Computed values

Task: estimate the r2SCAN result for Ba2MgOsO6 (Fm-3m).
Answer: net moment 0.20 μB/atom

Q: What does r2SCAN give for Lu2Cu(SO4)2(TeO3)2 (P-1, no. 2)?
A: The largest atomic moment is 0.69 μB, the magnetisation is 0.00 T and the lead of parallel spins over the best other order is -2 meV per magnetic atom.

Q: What does HSE06 give for RbCdBr3 (Pnma, no. 62)?
A: The computed least direct gap is 4.21 eV.

Task: estimate the r2SCAN result for MgNi(CN)2 (R-3m, no. 166) (remark: the magnetic order is undecided).
Answer: largest atomic moment 0.33 μB, magnetisation 0.04 T, size of the spin polarisation at Fermi level 9 % and lead of parallel spins over the best other order 1 meV per magnetic atom

Task: estimate the r²SCAN+rVV10 result for RuIrBr6 (P-31m, no. 162).
Answer: volume 26.9 Å³/atom

Task: estimate the r²SCAN+rVV10 result for pyrite-type PtBi2.
Answer: volume 25.4 Å³/atom
As measured, it has a volume of 25.08 Å³/atom (diffraction).

Q: What does r2SCAN give for CoMn2Fe3O8 (R-3m, no. 166)?
A: The volume is 10.5 Å³/atom.

Q: What does PBE give for Na2ZnH4 (I-42d, no. 122)?
A: The bulk modulus is 20 GPa.